We ran PET-OMat-S (machine-learned potential) on MoZrK2O6 (P4/mmm) and found that its minimum optical phonon frequency ω_min at the Γ point (imaginary modes negative) is -294.7 cm^-1.

When Ni4PdCoFe2 (C2/m) is calculated with LAK, the electronic density of states near the Fermi level (within about 0.2 eV) is 0.394 states/eV per atom, the spin polarization near the Fermi level is -35.49 % and the largest local magnetic moment (spin contribution) is 3.258 μB.

We ran PBE on ordered Hf0.5Ti0.5O2 (Pc) (-1% biaxial strain in the (001) plane) and found that its elastic strain energy is 2.440 meV atom⁻¹ and its mean biaxial stress (tension positive) is -3.369 GPa.

As measured, Ba0.5Sr0.5TiO3 (alloy, Pm-3m) has an optical gap of 3.05 eV (film, spin-coated at 5500 rpm on Si, annealed at 850 C, Tauc plot from reflectance). When Ti2SrBaO6 (Pmm2) is calculated with HSE06, the calculated energy gap is 3.44 eV.

We ran PBEsol on WC-type MoP (-2% biaxial strain in the (10-10) plane) and found that its electronic density of states near the Fermi level (within about 0.2 eV) is 0.413 states/eV per atom and its average v_F is 5.957 10⁵ m/s.

Experiment gives LiBO2 (P21/c) an optical gap of 7.56 eV (vacuum-UV transmission cutoff). We ran HSE06 on α-LiBO2 and found that its calculated energy gap is 7.56 eV.

We ran PBE on ZnCdMgTe3 (P3m1) and found that its minimum optical phonon frequency ω_min at the Γ point (imaginary modes negative) is 28.97 cm^-1.

Experiment gives GaAs (F-43m) a bulk modulus of 74.8 GPa (single crystal, 300 K, from single-crystal elastic constants). We ran GFN1-xTB (tight binding) on wurtzite GaAs and found that its incompressibility is 56 GPa.

We ran PBE+D4 on Sb2SSeI2 (Pmn2_1) (+2.4% uniaxial strain along [010]) and found that its electron band mass is 0.31 m0.

We ran PBE on TaPb2ScO6 (Pmm2) (+2% uniaxial strain along [001]) and found that its longest Sc bond length in the first coordination shell is 2.362 angstrom and its ⟨ε_⊥⟩ is -0.475 %.

Measurements on TiO2 (P42/mnm) find a volume of 10.41 Å³/atom (diffraction). We ran PBE on rutile TiO2 (P4_2/mnm) and found that its average volume per atom is 10.7 A^3/atom.

We ran PET-MAD-S 1.6 (machine-learned potential) on Sn2CS2 (I4/mmm) (remark: doubtful: it includes the strain energy of another functional's geometry) and found that its heat of formation is 0.55 eV per atom.

When Mg2ZnCl6 (C2/m) is calculated with LDA, the directionally averaged hole effective mass (harmonic mean) is 1.498 m0.

We ran PBEsol on AlBiTiScO6 (R3) and found that its electronic density of states near the Fermi level (within about 0.2 eV) is 0.282 states/eV per atom, its spin polarization near the Fermi level is 19.41 % and its largest local magnetic moment (spin contribution) is 0.193 μB.

When AgLiS2 (Pnnm) is calculated with PET-OMAD-S (machine-learned potential), the minimum optical phonon frequency ω_min at the Γ point (imaginary modes negative) is 50.17 cm^-1.

In experiments on unstrained Al2Au (CaF2 type, Fm-3m), the Debye temperature is 297 K (calorimetric, from 1.4-4.2 K heat capacity, low-temperature calorimetry). We ran r2SCAN+D3(BJ) on fluorite-type Al2Au (on the lattice of AuGa2) and found that its C44 is 55.97 GPa, its ν (Hill average) is 0.308, its longitudinal acoustic velocity (polycrystalline average) is 4.611 km/s, its S-wave velocity of the polycrystalline material is 2.427 km/s and its Debye temperature from elastic constants is 304.9 K.